Simulation summary

At the SevenNet-l3i5 (machine-learned potential) level, ScPb₂NbO₆ (Amm2, #38) shows a bulk elastic modulus of 93 GPa. According to MACE-MPA-0 (machine-learned potential), δ-TiH2 (Fm-3m) (at 3 GPa) has a mean atomic volume of 7.0 Å3/atom. Experiment gives TiH2 (Fm-3m) at ambient pressure a volume of 7.25 Å³/atom (diffraction). At the DFT-PBEsol level, ordered BaTiSe₁.₅Te₁.₅ (P-6m2, #187) (at 2 GPa) shows a mean atomic volume of 26.7 Å3/atom. According to PET-OMat-S (machine-learned potential), PbZnSSe (P4/mmm, #123) has a lowest zone-center optical phonon frequency (negative if imaginary) of -151.4 cm⁻¹. According to PET-OMat-S (machine-learned potential), Ti2NbN3 (P-3m1) (-0.75% uniaxial strain along [0001]) has a mean atomic volume of 10.1 Å3/atom. According to DFT-PBE, a freestanding sheet of Re₃Te₂Se₂Br (+1% biaxial strain in its plane) has a mean nearest-neighbour distance of 2.578 Å, a height difference Δz between the highest and lowest atoms of 8.326 Å, a minimum first-shell distance around Br of 2.531 Å and a maximum distance from Br to its first-shell neighbors of 2.531 Å. According to DFT-PBEsol, HgPbBi2 (P4/mmm) has a volumetric mass density of 12.03 g/cc, a mean nearest-neighbour distance of 3.308 Å, a lattice constant a of 4.054 Å, a lattice constant c of 6.934 Å and a ⟨d⟩ from the Hg site to its 14 NNs of 3.539 Å. According to DFT-PBEsol, PtCu₄Al₂ (R3m, #160) (-1.6% uniaxial strain along [0001]) has a lattice constant a of 2.717 Å, a lattice constant c of 42.95 Å, a volumetric mass density of 9.130 g/cc, a mean nearest-neighbour distance of 2.516 Å, a minimum first-shell distance around Pt of 2.622 Å and a maximum distance from Pt to its first-shell neighbors of 2.717 Å. At the DFT-PBEsol level, C15 ZrFe₂ (Fd-3m, #227) (-2.25% uniaxial strain along [110], other dimensions held) shows a mean nearest-neighbour distance of 2.554 Å, a minimum first-shell distance around Zr of 2.827 Å and a maximum distance from Zr to its first-shell neighbors of 2.997 Å. At the DFT-HSE06 level, NaSr₂SiI (P4mm, #99) (+6.75% shear strain between [100] and [001]) shows a calculated minimum direct band gap of 0.300 eV. At the PET-OMat-S (machine-learned potential) level, fluorite cadmium fluoride (Fm-3m, #225) (+2% biaxial strain in the (111) plane, other dimensions held) shows a strain energy Es of 6.273 meV/atom and an average in-plane stress (tensile positive) of 3.541 GPa. According to DFT (LDA), Co4N (Pm-3m) (+0.8% uniaxial strain along [111]) has a net magnetization of 1.20 μB/atom. According to DFT-r2SCAN, anti-K2NiF4-type Sr₄Sb₂O has a lowest zone-center optical phonon frequency (negative if imaginary) of -28.73 cm⁻¹. At the DFT-r2SCAN level, CoZnO₂ (P-4m2, #115) shows a net magnetization of 0.00 μB/atom. According to DFT-r2SCAN, CaAuGe (P-62m, #189) has a mean atomic volume of 20.9 Å3/atom. In the lab, CaAuGe (Pnma) shows a volume of 20.76 Å³/atom (diffraction). At the PET-OMat-S (machine-learned potential) level, a freestanding sheet of ZrSn₂S₆ shows a heat of formation of -0.74 eV atom⁻¹. According to GW (G0W0@PBE), ordered Hf₀.₅Zr₀.₅O₂ (P-4m2, #115) (+1.6% biaxial strain in the (001) plane) has a calculated energy gap of 5.53 eV. According to DFT-r2SCAN, NbRuCuAl (Pmmm) (+0.8% biaxial strain in the (001) plane) has a maximum distance from Al to its first-shell neighbors of 2.689 Å and a lattice strain perpendicular to the (001) planes of -0.532 %. At the DFT (LDA) level, AuBiPI (R3m, #160) shows a DOS near EF (about ±0.2 eV) of 0.154 states/eV per atom and a mean Fermi velocity ⟨vF⟩ of 5.263 10⁵ m/s. At the optB86b-vdW level, Cd₂OS (P3m1, #156) (+3.6% biaxial strain in the (0001) plane, other dimensions held) shows a strain energy Es of 22.71 meV/atom and an average in-plane stress (tensile positive) of 4.609 GPa. At the DFT-PBEsol level, magnesium telluride (Fm-3m, #225) shows a shear modulus (VRH average) of 33.16 GPa, an E_Hill of 81.58 GPa, a Hill-averaged Poisson ratio of 0.230, a vL (polycrystal) of 4.395 km/s, a speed of sound (shear waves, polycrystal) of 2.602 km/s and a ΘD (elastic) of 290.6 K. According to WC, face-centered cubic cobalt has a DOS near EF (about ±0.2 eV) of 1.195 states/eV per atom, a mean Fermi velocity ⟨vF⟩ of 3.692 10⁵ m/s, a degree of spin polarisation around EF of -73.61 % and a maximum atom-resolved spin moment of 1.709 μB. When Co (cubic close-packed (fcc), nanocrystalline, Fm-3m) is measured, the ordered moment is 1.8 μB (film, 21.6 nm, for Co, 300 K, SQUID magnetometry). According to rSCAN, TaNbCN (P3m1, #156) has a DOS near EF (about ±0.2 eV) of 0.388 states/eV per atom and a mean Fermi velocity ⟨vF⟩ of 4.674 10⁵ m/s. According to DFT-PBE, ordered In₀.₃₇₅Ga₀.₆₂₅P (P3m1, #156) has an effective mass of electrons of 0.13 m_0.